Calculated properties

| Compound | Symmetry | System | Theory | Remark | Result | lab value |
|---|---|---|---|---|---|---|
| AlInIr₂Ti₂Mg₂ | No. 115 | - | WC | doubtful | electron effective mass 1.02 mₑ | - |
| Rh₃MnHf₄ | No. 123 | +1.6% uniaxial strain along [110] | PET-OMAD-S (machine-learned potential) | - | average volume per atom 16.5 Å³/atom | - |
| AuAcTeO₆ | No. 149 | - | SevenNet-l3i5 (machine-learned potential) | - | lowest zone-center optical phonon frequency (negative if imaginary) -168.3 1/cm | - |
| ordered WS₁.₅Te₀.₅ | - | 2D slab | r2SCAN | - | electron effective mass 0.40 mₑ | - |
| Ti₂LiC | No. 166 | - | PET-OMat-S (machine-learned potential) | - | average volume per atom 15.3 Å³/atom | - |
| Rh₃NbB | No. 221 | - | PET-MAD-S 1.6 (machine-learned potential) | - | enthalpy of formation -0.37 eV per atom | - |
| BiMgKI₆ | No. 149 | +0.5% biaxial strain in the (0001) plane | HSE06 | - | calculated direct gap Eg,dir 3.620 eV; hole effective mass (harmonic mean over directions) 2.760 mₑ; strain energy -0.426 meV atom⁻¹; half-trace of the in-plane stress tensor (compression negative) 0.121 GPa | - |
| hexagonal tantalum diboride | - | +3.6% uniaxial strain along [11-20] | PBEsol | - | average volume per atom 9.2 Å³/atom | unstrained TaB2 (P6/mmm): volume = 8.93 Å³/atom (diffraction) |
| ordered Sn₀.₆₂₅Si₀.₃₇₅ | No. 115 | - | PBEsol | - | θD^el 248.4 K | - |
| YNi4InAl2 | R-3m | - | vdW-DF2 | - | near-Fermi-level density of states (DOS, window half-width ≈ 0.2 eV) 0.595 states/eV per atom | - |
| cubic potassium hexabromoosmate(IV) | - | - | MN15-L | doubtful: the run may have ended in a false, metastable or unconverged electronic or spin state | near-Fermi-level density of states (DOS, window half-width ≈ 0.2 eV) 0.593 states/eV per atom; spin polarisation in the vicinity of the Fermi level -100 %; highest spin moment of any atom 1.650 Bohr magnetons | - |
| In₅CuNi₂ | No. 44 | at 4 GPa | r2SCAN | - | average volume per atom 18.6 Å³/atom | - |
| cubic Laves phase Rh₂Eu | - | -2.4% biaxial strain in the (001) plane | BEEF-vdW | - | magnetic moment 2.14 μ_B/atom | - |
| NiCaCl₄ | No. 140 | - | r2SCAN | - | enthalpy of formation -1.65 eV per atom | - |
| TaF3Cl | Pm-3m | - | PBEsol | - | lowest zone-center optical phonon frequency (negative if imaginary) -102.8 1/cm | - |
| CI₂Se₄ | No. 33 | at 6 GPa | rVV10 | - | hole effective mass (harmonic mean over directions) 1.439 mₑ | - |
| SnCoMnTi | No. 216 | - | HSE06 | - | B0 201 GPa | - |
| Co₂Fe₅ | No. 12 | - | EAM (force field) | - | average volume per atom 11.5 Å³/atom | - |
| Mg2Pt3Si | R-3m | - | HSE06 | - | near-Fermi-level density of states (DOS, window half-width ≈ 0.2 eV) 0.144 states/eV per atom | - |
| Pt4In3Sn | I4/mmm | - | HSE06 | - | calculated bandgap energy 0.00 eV | - |
| Ru₂MnMg | No. 166 | -1.5% biaxial strain in the (0001) plane | PBEsol | - | near-Fermi-level density of states (DOS, window half-width ≈ 0.4 eV) 1.064 states/eV per atom; highest spin moment of any atom 2.283 Bohr magnetons; strain energy 7.458 meV atom⁻¹; half-trace of the in-plane stress tensor (compression negative) -6.011 GPa | - |
| CdInBiTe | R3m | on the lattice of CdInSbTe | LDA | - | G_VRH 15.41 GPa; Young's modulus (Voigt–Reuss–Hill average) 42.34 GPa; elastic constant C11 79.65 GPa; elastic constant C12 45.95 GPa; elastic constant C13 41.07 GPa; elastic constant C33 88.25 GPa | - |
| barium lithium orthosilicate (Li₂BaSiO₄) | No. 121 | - | r2SCAN | - | enthalpy of formation -2.87 eV per atom | - |
| InTi4NiSe8 | F-43m | - | PBEsol | - | enthalpy of formation -0.95 eV per atom | - |
| Mo2As3 | C2/m | -2% uniaxial strain along [001] | PBEsol+DMFT | - | largest long-lived d-shell local moment in the paramagnetic state 0.129 Bohr magnetons; maximum instantaneous local moment of a d shell 1.758 Bohr magnetons; QP mass enhancement 1.102 | - |
| Sn₆PdCu | No. 148 | - | r2SCAN | - | near-Fermi-level density of states (DOS, window half-width ≈ 0.2 eV) 0.390 states/eV per atom | - |
| CSe2 | Cmce | - | LDA | doubtful: it includes the strain energy of another functional's geometry | energy relative to the P42/mnm phase -24.93 meV atom⁻¹ | - |
| YIn₃Sc₂Sb₆ | No. 156 | - | PBEsol | - | enthalpy of formation -0.41 eV per atom | - |
| RbAgSiCl6 | P312 | - | r2SCAN | - | enthalpy of formation -1.29 eV per atom | - |
| PtV₅C₂ | No. 71 | - | HSE06 | - | near-Fermi-level density of states (DOS, window half-width ≈ 0.2 eV) 0.546 states/eV per atom | - |
| MoMn₄Ti | No. 216 | - | PBEsol | - | enthalpy of formation -0.19 eV per atom | - |
| TiW2NiSi4 | Pm | +2.4% uniaxial strain along [010] | PET-OMat-S (machine-learned potential) | doubtful: it relaxed to a cell whose proportions differ from the given one's by over 8% | average volume per atom 14.0 Å³/atom | - |